Sn5Co3Ge [C2/m, No. 12], (112) facet
functional: r²SCAN
surface energy: 0.95 J/m2

Zr3Sc [Pm-3m, No. 221]
functional: r²SCAN
shear modulus: 35 GPa
Young's modulus: 91 GPa

Ni2MgSi2 [Cmcm, No. 63], (112) facet, NM calculation
functional: r²SCAN
surface energy: 1.26 J/m2

Ru3YB2 [P6/mmm, No. 191]
functional: r2SCAN+rVV10
share of the equilibrium shape on {0001}: 0.5 %

RhTa3 [Pm-3n, No. 223], (211) facet
functional: r²SCAN
work function: 4.06 eV

ZnHg3S4 [I-42m, No. 121]
functional: r2SCAN+rVV10
calculated band gap: 0.36 eV

FeDy2N3 [Immm, No. 71], carbon interstitial
functional: r²SCAN
remark: 4f moments left out
volume that one added C atom takes up: 12.1 Å³
change of the cell's net moment with one C atom added: 0.21 μB

Fe2Sr3O5 [Immm, No. 71], (110) facet
functional: r2SCAN+U
surface energy: 0.91 J/m2

Hf3Y5N8 [R-3m, No. 166]
functional: r2SCAN+rVV10
volume: 13.2 Å³/atom

Al5Sb3Te3 [Pmm2]
functional: HSE
calculated least direct gap: 1.59 eV
calculated band gap with spin-orbit coupling: 1.42 eV

Th3BSe2 [C2/m, No. 12]
functional: r2SCAN+rVV10
energy of formation: -1.36 eV/atom

As3TeSe6 [P21/m, No. 11]
functional: r2SCAN+rVV10
volume: 25.4 Å³/atom

CuAlTeSe [I212121]
functional: r2SCAN+rVV10
volume: 24.1 Å³/atom

BaRhAgH6 [F-43m]
functional: HSE
calculated least direct gap: 4.44 eV

ZrMoN [P4/nmm]
functional: r2SCAN+rVV10
bulk modulus: 262 GPa

NbBi7Sb24S48 [Cm, No. 8]
functional: r2SCAN+rVV10
energy of formation: -0.34 eV/atom

zinc-blende MgTe
functional: HSE
volume: 33.8 Å³/atom
measured: MgTe (P63mc): volume = 33.00 Å³/atom (diffraction)

Gd(CN2)F [Cmcm]
functional: an estimate of Ce³⁺'s light (PBEsol ΔSCF and a learned potential's force constants)
estimated Stokes shift of Ce³⁺: 0.74 eV
estimated width of each of Ce³⁺'s two emission bands at 300 K: 352 meV

ZnGeTeO6 [P321, No. 150]
functional: HSE
volume: 10.5 Å³/atom

AlTaTi2C2 [P63/mmc, No. 194]
functional: r²SCAN
bulk modulus: 181 GPa

TiTe7S16 [R-3m, No. 166]
functional: lattice dynamics at Γ (perturbation theory in HSE06+D3, with r2SCAN's k-mesh correction)
lowest optical vibration at Γ: -106 cm⁻¹
highest vibration at Γ, without the longitudinal shift: 344 cm⁻¹

cinnabar (HgS) [P3221, No. 154]
functional: G₀W₀@r2SCAN (with r2SCAN's spin-orbit coupling added)
calculated least direct gap by G0W0 with spin-orbit coupling: 2.40 eV
calculated excess of the least direct gap over the band gap by G0W0 with spin-orbit coupling: 0.05 eV

Al2GaAg [R-3m, No. 166], (10-17) facet
functional: r²SCAN
surface energy: 0.73 J/m2

In2Cu2SeS3 [C2, No. 5], chlorine interstitial
functional: the study of a defect in HSE06 (with r2SCAN's lattice and size correction)
defect's donor level by HSE06, below the conduction-band bottom: 0.80 eV
defect's acceptor level by HSE06, above the valence-band top: 0.75 eV
defect's deepest level by HSE06, from the nearer band edge: 0.45 eV

Ca3In2Cl8 [R-3m]
functional: r2SCAN+rVV10
net moment: 0.00 μB/atom

Ca2V3O8 [C2/m]
functional: r²SCAN
energy of formation: -2.93 eV/atom

GaInCu2Te2Se2 [C2, No. 5], native selenium interstitial
functional: the study of a defect (r2SCAN+rVV10, against HSE06's band edges)
defect's formation energy in mid-gap, under the growth that favours it: 1.81 eV
interstitial's formation energy in mid-gap, from its element: 1.40 eV

Ir2NaO6 [P-31m, No. 162]
functional: r²SCAN
remark: the magnetic order is undecided
largest atomic moment: 0.19 μB
magnetisation: 0.00 T
size of the spin polarisation at Fermi level: 0.00 %
lead of parallel spins over the best other order: -3 meV per magnetic atom

Nd2NCl3 [Pbcn, No. 60]
functional: r2SCAN+rVV10
remark: 4f moments left out
net moment: 0.00 μB/atom

CaMgO2 [Pnma], (102) surface
functional: r²SCAN
surface energy: 1.20 J/m2

chalcopyrite AlAgTe2, (211) facet
functional: r2SCAN+rVV10
surface energy: 0.54 J/m2

VBaTeO6 [P-31c, No. 163]
functional: r2SCAN+U
net moment: 0.00 μB/atom